{"formula": "ScAlGe", "case": "(100) film, about 8 Å thick (on the ordered crystal's own axes), with Ga for the outermost Al", "xc": "r²SCAN", "vacuum work function [eV]": 3.15}
{"formula": "tau-MnAl", "case": "As-for-Al substitution (As_Al), substitution level 1/16", "xc": "GGA-PBEsol", "substitution energy [eV]": 0.51}
{"formula": "Cd2Zn3S3Se2", "sg": "R3m, No. 160", "xc": "PET-OMat-S+D3(BJ) (machine-learned potential)", "mean atomic volume [Å^3/atom]": 22.9}
{"formula": "Rb2Cu2Mn2Te3S", "sg": "C2, No. 5", "xc": "DFT-LDA", "remark": "not the ground state; doubtful: it includes the strain energy of another functional's geometry", "E_form [eV atom⁻¹]": -0.35}
{"formula": "HfSn2S3Se3", "case": "sheet", "xc": "r²SCAN", "remark": "doubtful", "electron affinity [eV]": 5.50}
{"formula": "Ag4Zn3", "sg": "P6/mmm", "case": "Au substituting for Ag (14-fold site), 6.25% Au", "xc": "GGA-PBEsol", "density of states within about 0.4 eV of the Fermi energy [states/eV per atom]": 0.330}
{"formula": "CdZn2Se3", "sg": "P31m", "case": "(10-10) surface, 12.2 Å film", "xc": "HSE", "mean NN distance [angstrom]": 2.466, "distance between the top and bottom atomic planes of the slab [angstrom]": 10.66, "minimum atomic pair distance r_min [angstrom]": 2.390}
{"formula": "Ba2CdZnO2S2", "sg": "P3m1", "xc": "GGA-PBEsol", "elastic stiffness coefficient c33 [GPa]": 76.27, "elastic stiffness coefficient c44 [GPa]": 26.67, "Poisson's ratio νH in the Hill approximation": 0.324, "longitudinal wave speed cL in a polycrystal [km/s]": 4.192, "transverse sound velocity vt of the polycrystalline aggregate [km/s]": 2.138, "elastic Debye temperature θD [K]": 254.5}
{"formula": "TaNbInC", "sg": "P-6m2, No. 187", "case": "(11-20) surface, 7.9 Å slab", "xc": "HSE", "density of states within about 0.2 eV of the Fermi energy [states/eV per atom]": 0.538}
{"formula": "hcp Ni", "sg": "P63/mmc", "xc": "r²SCAN", "density of states within about 0.2 eV of the Fermi energy [states/eV per atom]": 1.681, "average Fermi velocity [10⁵ m/s]": 2.374, "degree of spin polarisation around EF [%]": -82.61, "maximum atom-resolved spin moment [μB]": 0.771, "lab value": "Ni (Fm-3m): ordered moment 0.6 μB (for Ni, reduced to saturation at 0 K)"}
{"formula": "La4Si3", "sg": "I-43d", "xc": "GGA-PBEsol", "G_VRH [GPa]": 31.39, "Young's modulus (Voigt–Reuss–Hill average) [GPa]": 78.87, "elastic stiffness coefficient c11 [GPa]": 105.7, "elastic stiffness coefficient c12 [GPa]": 28.07, "elastic stiffness coefficient c44 [GPa]": 27.24, "Poisson's ratio νH in the Hill approximation": 0.256}
{"formula": "Nb3WRh4Ni8", "sg": "I4/mmm", "xc": "GGA-PBEsol", "longitudinal wave speed cL in a polycrystal [km/s]": 6.084, "transverse sound velocity vt of the polycrystalline aggregate [km/s]": 3.222, "elastic Debye temperature θD [K]": 459.9}
{"formula": "Sn3Ge2", "sg": "C2", "case": "neutral Sn vacancy (site 6 of 6), 30-atom cell, Ge-rich", "xc": "r²SCAN", "energy of formation [eV]": 2.32}
{"formula": "sanguite (KCuCl3)", "case": "(001) surface, 8.6 Å slab", "xc": "GGA-PBEsol", "remark": "not the ground state", "vacuum work function [eV]": 5.76}
{"formula": "TiV5Co5Ir", "sg": "Cm", "xc": "r²SCAN", "mean atomic volume [Å^3/atom]": 12.6}
{"formula": "B2 NiAl", "sg": "Pm-3m, No. 221", "case": "Ag-for-Al substitution (Ag_Al), substitution level 1/16", "xc": "DFT-LDA", "density of states within about 0.4 eV of the Fermi energy [states/eV per atom]": 0.445}
{"formula": "wadsleyite (Mg2SiO4)", "sg": "Imma, No. 74", "xc": "HISS", "theoretical max. energy gap near EF [eV]": 7.996, "theoretical highest occupied to lowest unoccupied eigenvalue gap [eV]": 7.996, "lab value": "Mg2SiO4 (Pnma): optical gap 8.4 eV (optical absorption and reflectivity)"}
{"formula": "ScGaN2", "sg": "R-3m", "case": "(10-10) surface, 4.5 Å film", "xc": "sX-LDA", "remark": "doubtful: it includes the strain energy of another functional's geometry", "specific surface energy [J/m²]": 2.74}
{"formula": "LaNiBi", "sg": "F-43m, No. 216", "case": "(110) surface, 11.7 Å slab", "xc": "HSE", "theoretical lowest direct bandgap [eV]": 0.439}
{"formula": "HfZr3NbN5", "sg": "I4mm, No. 107", "case": "neutral Hf antisite on the Zr site (Hf_Zr) (site 2 of 3), 50-atom supercell, referenced to the pure elements", "xc": "HSE", "remark": "doubtful: it includes the strain energy of another functional's geometry", "energy of formation [eV]": 0.11}
{"formula": "Hg4Zn4SeSTe6", "sg": "P1, No. 1", "xc": "PET-OMat-S+D3(BJ) (machine-learned potential)", "K0 [GPa]": 45}
{"formula": "stannite Cu2CdGeSe4", "sg": "I-42m", "case": "(100) surface, 5.7 Å film", "xc": "PET-MAD-S 1.6 (machine-learned potential)", "specific surface energy [J/m²]": 0.65}
{"formula": "LiCaAs", "sg": "P4/nmm, No. 129", "case": "(001) surface, 13.7 Å slab", "xc": "r²SCAN", "specific surface energy [J/m²]": 0.62}
{"formula": "YHg3", "sg": "P63/mmc, No. 194", "case": "Au-for-Hg substitution (Au_Hg), substitution level 1/18", "xc": "GGA-PBEsol", "density of states within about 0.4 eV of the Fermi energy [states/eV per atom]": 0.522}